Computed values

At the WC level, the point defect V(Zr) (q = 0) in AgZrHf (P4/nmm) (24-atom simulation cell, with respect to the elemental phases) (remark: doubtful: it includes the strain energy of another functional's geometry) shows an E_form of 2.90 eV.
According to DFT (r2SCAN), a neutral O vacancy (3-fold site) in LaCrP2O8 (P-3) (36-atom cell) has a total spin moment per cell of 9 Bohr magnetons and a largest on-site spin moment of 2.564 Bohr magnetons.
At the r2SCAN+SOC level, the point defect Li(Pt) in orthorhombic PtSi (Pnma) (1 of 16 replaced) shows a density of electronic states g(E) within roughly 0.4 eV on either side of the Fermi level of 0.242 states/eV per atom.
As measured, La2GeS5 (P21/c) has a volume of 23.47 Å³/atom (diffraction). According to DFT (r2SCAN), La2GeS5 (Pbam) has a V/N of 21.9 Å3/atom.
At the GFN1-xTB (tight binding) level, a neutral Pt vacancy (site 2 of 5) in Pt5S4Se5Te (P3m1) (45-atom cell) shows a density of electronic states g(E) within roughly 0.4 eV on either side of the Fermi level of 0.389 states/eV per atom.
At the DFT (LDA) level, Y3MgO (R-3m) shows a density of electronic states g(E) within roughly 0.4 eV on either side of the Fermi level of 0.742 states/eV per atom.
According to DFT (PBEsol), the (001) surface of Sc2Ta3C4 (C2/m) (20.6 Å film) has a work function Φ of 2.65 eV.
According to DFT (r2SCAN), the point defect V(S) (q = 0) (site 2 of 6) in Zn7S6Se (R3m) (42-atom simulation cell, with respect to the elemental phases) has an E_form of 4.14 eV.
According to DFT (PBEsol), the RuTiSi(010) surface (Pnma) (5.9 Å thick) has a calculated energy band gap of 0.00 eV.
At the hybrid DFT (HSE06) level, the point defect Ag(Rh) (site 2 of 3) in Rh4ScLa2Si3 (C222) (1 of 12 replaced) (remark: doubtful: it includes the strain energy of another functional's geometry) shows a substitution energy of 2.73 eV.
At the DFT (LDA) level, CaLaAsSe (R3m) shows a hole effective mass (harmonic mean over directions) of 0.569 mₑ.
According to DFT (r2SCAN), CoIr2Ru2 (R3m) (remark: doubtful) has a VRH shear modulus G of 184.3 GPa, an isotropic Young's modulus in the Voigt–Reuss–Hill (VRH) scheme of 460.8 GPa, an elastic constant C11 of 616.9 GPa, an elastic constant C12 of 180.4 GPa, an elastic constant C13 of 144.6 GPa and an elastic constant C33 of 598.6 GPa.
According to DFT (PBEsol), AlNaSe2 (I-42d) has a heat of formation of -1.00 eV/atom.
According to DFT (r2SCAN), the (11-20) surface of Ti4ZnGeC2 (P-6m2) (6.1 Å film) has a specific surface energy of 2.32 J m-2.
According to LAK, the point defect Hf(Ta) in BiTa2K3O9 (P-3m1) (1 of 4 replaced) (remark: doubtful: the moment doesn't fit the electron count, so bands are partly filled on this k-mesh) has a calculated largest energy gap near the Fermi level of 2.005 eV and a calculated energy of the lowest unoccupied state relative to the highest occupied state of 0.000 eV.
At the DFT (PBEsol) level, Fe4Mo3NbTi4 (P2/m) shows a density of electronic states g(E) within roughly 0.4 eV on either side of the Fermi level of 1.097 states/eV per atom.
At the hybrid DFT (HSE06) level, the Pt2Mg5(001) surface (C2/c) (11.2 Å thick) shows a work function Φ of 3.83 eV.
At the optB88-vdW level, the point defect Ca(Sr) (5-fold site) in Ga5InSr5 (P-6m2) (1 of 15 replaced) shows a density of electronic states g(E) within roughly 0.4 eV on either side of the Fermi level of 0.548 states/eV per atom.
According to r2SCAN+rVV10, A-site-ordered spinel Cr4GaCuS8 (remark: not the ground state) has a calculated largest energy gap near the Fermi level of 0.207 eV and a calculated energy of the lowest unoccupied state relative to the highest occupied state of 0.207 eV.
At the PET-MAD-S 1.6 (machine-learned potential) level, Ge2Si5C (I-4) shows a heat of formation of 0.10 eV/atom.
According to BEEF-vdW, the point defect Hf(Ta) in PdTa2Se6 (C2/m) (1 of 6 replaced) has a substitution energy of -1.00 eV.
According to r2SCAN+SOC, Al substituting for Zn (9-fold site) in Pt2Zn3Sn2 (P63/mmc) (1 in 18) has a density of electronic states g(E) within roughly 0.4 eV on either side of the Fermi level of 0.246 states/eV per atom.
According to DFT (PBEsol), the point defect Nb(Al) (q = 0) in AlCr3Nb2 (R-3m) (24-atom supercell) has a density of electronic states g(E) within roughly 0.4 eV on either side of the Fermi level of 0.712 states/eV per atom.
According to WC, the ZnGePAs(010) surface (Cc) (11.8 Å thick) has a conduction band minimum below the vacuum level of 4.54 eV.